DFT results

Ga5Al2N7 (space group Imm2), Imm2 order with 43% unlike pairs | r2SCAN | computed smallest valence-to-conduction band gap at the same k-point 2.669 eV
Mg2Zn6S5Se3 (space group P3m1) | optB88-vdW | computed smallest valence-to-conduction band gap at the same k-point 1.718 eV
GaAlBAs₃ (space group Cm, No. 8) | r2SCAN | computed smallest valence-to-conduction band gap at the same k-point 1.298 eV
Tl5HF4 (space group C2/m) | HSE06 | computed smallest valence-to-conduction band gap at the same k-point 2.188 eV
elemental nitrogen (space group Immm, No. 71), at 1.5 GPa | r2SCANh | computed smallest valence-to-conduction band gap at the same k-point 8.918 eV | median optical excitation energy 12.98 eV [observed: N2 (Pa-3): optical gap 8.5 eV (film, 6 K, VUV absorption)]
Pd₂PtHg₂O₈ (space group C2/m, No. 12) | HSE06 | computed smallest valence-to-conduction band gap at the same k-point 2.391 eV | median optical excitation energy 5.219 eV
chalcopyrite magnesium silicon diphosphide, -3% uniaxial strain along [110] | QSGW | computed smallest valence-to-conduction band gap at the same k-point 2.374 eV [observed: unstrained MgSiP2 (chalcopyrite, I-42d): band gap 2.34 eV (UV-vis-NIR transmittance)]
Cs₄Ag₂AsP (space group Amm2, No. 38) | CAM-B3LYP | computed smallest valence-to-conduction band gap at the same k-point 4.131 eV
α-PbO2-type tin(IV) oxide (space group Pbcn, No. 60), +1.2% uniaxial strain along [001] | vdW-DF-C09 | computed smallest valence-to-conduction band gap at the same k-point 1.128 eV [observed: SnO2 (Pbcn): band gap 3.74 eV (film, optical transmission)]
Hg₂Cd₄S₃Se₃ (space group P3m1, No. 156), on the lattice of Hg2Zn4S3Se3 | HSE06 | computed smallest valence-to-conduction band gap at the same k-point 1.238 eV | hole effective mass (harmonic mean over directions) 0.281 mₑ
SiBi₄Te₇ (space group P-3m1, No. 164) | r2SCANh | computed smallest valence-to-conduction band gap at the same k-point 1.102 eV
Rb₂Al₂Se₃S (space group P1, No. 1), at 1 GPa | DD-RSH-CAM | computed smallest valence-to-conduction band gap at the same k-point 4.861 eV
LaLiCdAs₂ (space group P3m1, No. 156), +1.5% biaxial strain in the (0001) plane | DSH | computed smallest valence-to-conduction band gap at the same k-point 1.532 eV
BiSb₃P₄Te₄ (space group P1, No. 1) | r2SCAN+D3(BJ) | computed smallest valence-to-conduction band gap at the same k-point 0.676 eV
InAl4PSb4 (space group I-4), at 1.5 GPa | HSE06 | computed smallest valence-to-conduction band gap at the same k-point 2.073 eV
Tl5Br4I (space group C2/m), +3% biaxial strain in the (001) plane, other dimensions held | HSE06 | computed smallest valence-to-conduction band gap at the same k-point 3.046 eV
ordered HgTe₀.₅S₀.₅ (space group P1, No. 1), +3.6% uniaxial strain along [100], other dimensions held | GW (G0W0@r2SCAN) | computed smallest valence-to-conduction band gap at the same k-point 1.600 eV
Tl₂SnI₆ (space group Fm-3m, No. 225) | r2SCAN | computed smallest valence-to-conduction band gap at the same k-point 0.153 eV
C2H6Cl5SeTa (space group Cmc21), -2% biaxial strain in the (001) plane | HSE06+D3 | computed smallest valence-to-conduction band gap at the same k-point 3.277 eV | hole effective mass (harmonic mean over directions) 4.498 mₑ
ordered Zr₀.₅Ti₀.₅S₃ (space group P-1, No. 2) | HISS | computed smallest valence-to-conduction band gap at the same k-point 1.978 eV
C₁₀H₁₆N₂O₈Pd (space group P1, No. 1) | r2SCANh | computed smallest valence-to-conduction band gap at the same k-point 3.846 eV
In2H2FBr3 (space group P3m1) | HSE06+D3 | computed smallest valence-to-conduction band gap at the same k-point 2.552 eV
ordered PbS₀.₅Se₀.₅, 2D form | LDA | computed smallest valence-to-conduction band gap at the same k-point 1.228 eV
Cs₂BaPb₂Te₄ (space group C2/m, No. 12) | evGW0@r2SCAN | computed smallest valence-to-conduction band gap at the same k-point 1.633 eV